With r²SCAN, we obtain for calcium copper silicide (Ca$_3$Cu$_4$Si) in #63 a heat of formation of -0.22 eV/atom. Measurements on LiCu2O2 (Pnma) find a formation enthalpy of -555.8 kJ/mol (powder, 298 K, HCl solution calorimetry at room temperature). With r²SCAN, we obtain for lithium copper oxide (LiCu$_2$O$_2$) in #65 a heat of formation of -1.08 eV/atom. With HSE, we obtain for AlTiBO5 in P21 a computed E$_g$ of 4.48 eV. With GGA-PBE, we obtain for Li3Sc4Pd3 in P4/mmm a V/N of 19.1 Å^3/atom.